Computed values

| Crystal | Space group | Theory | Computed VBM–CBM gap [eV] | experimental value |
|---|---|---|---|---|
| AlNbTi | P63/mmc | DFT (r2SCAN) | 0.00 | - |
| Ba2NH | P-3m1 | r²SCANh | 2.40 | - |
| rocksalt YAs | - | r²SCAN+rVV10 | 0.00 | - |
| MoLiSbO6 | Pbcn | hybrid DFT (HSE06) | 2.95 | - |
| KCsI2F4 | C2/c | r²SCAN+rVV10 | 3.11 | - |
| RhNiAs | P4/nmm | DFT (r2SCAN) | 0.00 | - |
| CrAsO4 | Cmmm | hybrid DFT (HSE06) | 3.06 | - |
| CaScB4C2 | Immm | DFT (r2SCAN) | 0.00 | - |
| polar orthorhombic ZrO2 | - | hybrid DFT (HSE06) | 5.50 | ZrO2 (phase not stated): band gap = 5.8 eV (indirect) |
| VTi2CaNaSiO10 | P1 | r²SCANh | 4.15 | - |
| CsBH4 | P4/nmm | hybrid DFT (HSE06) | 7.32 | - |
| NiNa2P2 | Cmcm | hybrid DFT (HSE06) | 0.97 | - |
| MoSeS | P-6m2 | hybrid DFT (HSE06) | 0.98 | MoSeS (P3m1): band gap = 1.96 eV (film, 1 layer, 13 K, scanning tunnelling spectroscopy) |
| YSiBr | P-3m1 | DFT (PBE) | 0.00 | - |
| Nb2CaO4 | Pbcm | DFT (r2SCAN) | 1.52 | - |
| AuCsO2 | Cmcm | G0W0 with spin-orbit coupling | 4.06 | - |
| LaB2C6 | P6/mmm | DFT (r2SCAN) | 0.00 | - |
| Li2BaSn | Pmmn | r²SCAN+rVV10 | 0.00 | - |
| CoScGeH | P4/nmm | DFT (r2SCAN) | 0.00 | - |
| TiSb2O6 | R3 | r²SCAN+rVV10 | 2.25 | - |
| AlAc3S6 | Cmc21 | hybrid DFT (HSE06) | 3.38 | - |
| Bi8CuPt3 | R-3 | r²SCAN+rVV10 | 0.00 | - |
| TaCsTeO6 | P312 | DD-r²SCANH with spin-orbit coupling | 5.56 | - |
| Ga3Cu3Se4S2 | C2 | hybrid DFT (HSE06) | 1.50 | - |